First-principles data

Pt2Ru3 (space group I4/mmm), -0.8% biaxial strain in the (001) plane; SevenNet-l3i5 (machine-learned potential); average volume per atom 14.7 Å^3/atom
GeSiO4 (space group R-3m, No. 166); rigid-ion Morse (force field); average volume per atom 18.9 Å^3/atom
zinc germanium dinitride (space group P-6m2, No. 187); PBE+D3(BJ); average volume per atom 12.9 Å^3/atom [expt.: ZnGeN2 (Pna21): volume = 11.40 Å³/atom (diffraction)]
VTi4N5 (space group Immm, No. 71); GFN1-xTB (tight binding); average volume per atom 8.6 Å^3/atom
Ga6PN5 (space group P31m, No. 157), +1% biaxial strain in the (0001) plane; MACE-MPA-0 (machine-learned potential); average volume per atom 13.2 Å^3/atom
PtFe2Mn (space group P-6m2, No. 187); DFT (PBE) (remark: doubtful); average volume per atom 12.6 Å^3/atom
SnInNi2 (space group Fm-3m, No. 225), -1% biaxial strain in the (001) plane; DFT (PBE); average volume per atom 15.8 Å^3/atom
cubic lead hafnium oxide, started as Pmmm; SevenNet-l3i5 (machine-learned potential); average volume per atom 14.4 Å^3/atom [expt.: PbHfO3 (Pbam): volume = 14.12 Å³/atom (diffraction)]